Compound & Space group & Theory & Remark & Mean atomic volume [Å^3/atom] & observed \\
\hline
monoclinic ordered Sb$_{2}$Te$_{1.25}$S$_{1.75}$ & Pm & PBE+D3(BJ) & - & 27.1 & - \\
F6InSc & No. 148 & LDA & doubtful: it relaxed to a cell whose proportions differ from the given one's by over 8% & 13.5 & - \\
InGa3Sb4 & P-43m & r2SCAN & - & 30.4 & - \\
orthorhombic ordered Sn$_{0.5}$Si$_{0.5}$O$_{2}$ & C222$_{1}$ & PBEsol & - & 16.1 & - \\
rhombohedral ordered AlP$_{0.2}$As$_{0.8}$ & R3m & PBE & - & 23.0 & - \\
hexagonal MgMn$_{6}$Sn$_{6}$ & P6/mmm & PET-OMat-S (machine-learned potential) & - & 17.7 & - \\
orthorhombic ordered Sc$_{0.6}$Al$_{0.4}$N & Immm & PBEsol & - & 10.1 & - \\
Ga3PAsSb & Imm2 & PBEsol & - & 23.6 & - \\
trigonal cesium hexafluorozirconate & P-3m1 & r2SCAN & - & 19.5 & volume 19.81 Å³/atom (diffraction) \\
orthorhombic vanadium(III) oxide chloride & Pmmn & r2SCAN+D3(BJ) & - & 16.3 & volume 16.44 Å³/atom (diffraction) \\
zinc-blende InSb & F-43m & PET-OMAD-S (machine-learned potential) & - & 34.6 & volume 34.12 Å³/atom (diffraction) \\
Al5As2Sb3 & I-4m2 & PBEsol & - & 26.7 & - \\
luzonite-type In$_{0.25}$Ga$_{0.75}$N & - & PBE & - & 12.7 & - \\
paraelectric LN & R-3c & MACE-MPA-0 (machine-learned potential) & - & 11.2 & volume 10.29 Å³/atom (diffraction) \\
HfWO5 & Cc & LDA & - & 11.8 & - \\
monoclinic Na$_{2}$AgAl$_{3}$O$_{6}$ & C2/m & MACE-MPA-0 (machine-learned potential) & - & 10.3 & - \\